Simulation summary

When MgZn3Se2Te2 in P3m1 (+0.8% biaxial strain in the (0001) plane) is calculated with PBEsol, the mean atomic volume is 26.4 A^3/atom. We ran PET-OMat-S+D3(BJ) (machine-learned potential) on Al4SSe3 in P3m1 and found that its mean atomic volume is 23.7 A^3/atom. When HfO6RuSr2 in P4/mmm is calculated with SevenNet-0 (machine-learned potential), the mean atomic volume is 13.4 A^3/atom. When CdMnO2 in R-3m is calculated with PBE (remark: not the ground state), the mean atomic volume is 12.4 A^3/atom. We ran LDA on AlN4Sc3 in C2/m and found that its mean atomic volume is 10.2 A^3/atom. We ran r2SCAN on Hf6TaNbC8 in C2/m (-3% biaxial strain in the (001) plane) and found that its mean atomic volume is 11.6 A^3/atom. We ran PBE on LiP5YZn6 in I4mm and found that its mean atomic volume is 18.8 A^3/atom. We ran PET-OMat-S (machine-learned potential) on C3HfMo2Nb3 in P3m1 and found that its mean atomic volume is 14.0 A^3/atom. When AuCu2Zr in Fm-3m is calculated with PBE, the mean atomic volume is 15.7 A^3/atom. When 10H-SZn in P63mc ((10-10)-plane biaxial strain: -1.6%) is calculated with PBEsol, the mean atomic volume is 18.9 A^3/atom. Experiment gives unstrained SZn (10-layer polytype, P63mc) a volume of 19.76 Å³/atom (diffraction). When Pd2Co3 in R-3m is calculated with PBEsol, the mean atomic volume is 12.3 A^3/atom. We ran PBE on C2Ge3Si3Sn2 in R3m ((0001)-plane biaxial strain: -2.4%) and found that its mean atomic volume is 19.3 A^3/atom. We ran PBEsol on Cd2Na6Zn in C2/m and found that its mean atomic volume is 28.2 A^3/atom. When hexagonal diamond Sn is calculated with PET-OMat-S (machine-learned potential), the mean atomic volume is 36.8 A^3/atom. As measured, Sn (I41/amd) has a volume of 27.06 Å³/atom (298 K, diffraction). When AsMn2P2 in P63/mmc ((11-20)-plane biaxial strain: +0.75%) is calculated with rev-vdW-DF2, the mean atomic volume is 13.0 A^3/atom. When AgNb2O7Sb in I-4m2 (pressure: 2.5 GPa) is calculated with PBE, the mean atomic volume is 14.6 A^3/atom. When Cr2Te3 in P-31c (+3% biaxial strain in the (0001) plane) is calculated with CHGNet 0.3.0 (machine-learned potential), the mean atomic volume is 26.2 A^3/atom. Measurements on unstrained Cr2Te3 (P-31c) find a volume of 24.27 Å³/atom (diffraction). We ran PBE+D3(BJ) on KHg3O2 in Pmma and found that its mean atomic volume is 26.5 A^3/atom. When AuFe4InSe8 in F-43m is calculated with PBEsol, the mean atomic volume is 19.2 A^3/atom. We ran PBEsol on C3Ge2Si5 in Cm and found that its mean atomic volume is 13.8 A^3/atom. When orthorhombic Ag2O4S in Fddd ((100)-plane biaxial strain: -3%) is calculated with PET-OMAD-S+D3(BJ) (machine-learned potential), the mean atomic volume is 12.9 A^3/atom. As measured, unstrained Ag2O4S (Fddd) has a volume of 13.40 Å³/atom (diffraction). We ran MACE-MPA-0 (machine-learned potential) on AlGaIn2O6 in P-6m2 ((0001)-plane biaxial strain: +2%) and found that its mean atomic volume is 11.9 A^3/atom. We ran CHGNet 0.3.0 (machine-learned potential) on α-GaPO4 in P3121 (+1% biaxial strain in the (0001) plane) and found that its mean atomic volume is 14.1 A^3/atom. In experiments on unstrained GaPO4 (P3121), the volume is 12.60 Å³/atom (173 K, diffraction). When 2H-Se2W is calculated with GFN1-xTB (tight binding), the mean atomic volume is 18.9 A^3/atom. When Se2W (P63/mmc) is measured, the volume is 20.26 Å³/atom (diffraction). We ran r2SCAN on cristobalite-type BO4P in I-4 ((001)-plane biaxial strain: +1.5%) and found that its mean atomic volume is 10.8 A^3/atom. Experimentally, unstrained BO4P (I-4) has a volume of 10.38 Å³/atom (diffraction). We ran r2SCAN+D3(BJ) on wurtzite BrLi and found that its mean atomic volume is 24.3 A^3/atom. As measured, BrLi (Fm-3m) has a volume of 20.81 Å³/atom (diffraction). We ran PET-OMat-S (machine-learned potential) on SiGe in C2/m and found that its mean atomic volume is 21.9 A^3/atom. When AuCuPdSn in F-43m (pressure: 5 GPa) is calculated with PBE, the mean atomic volume is 16.2 A^3/atom. When AgAl5 in C2/m is calculated with MACE-MPA-0 (machine-learned potential), the mean atomic volume is 16.6 A^3/atom. We ran r2SCAN on wurtzite GaN in P63mc ((11-20)-plane biaxial strain: +1.2%) and found that its mean atomic volume is 11.6 A^3/atom. Measurements on unstrained GaN (P63mc) find a volume of 11.52 Å³/atom (diffraction). We ran EAM (force field) on Co9MoTa2 in R3m ((0001)-plane biaxial strain: -1.6%) and found that its mean atomic volume is 12.0 A^3/atom. When Nd3Tl in Pm-3m is calculated with PBE, the mean atomic volume is 31.0 A^3/atom. In the lab, it shows a volume of 29.81 Å³/atom (diffraction).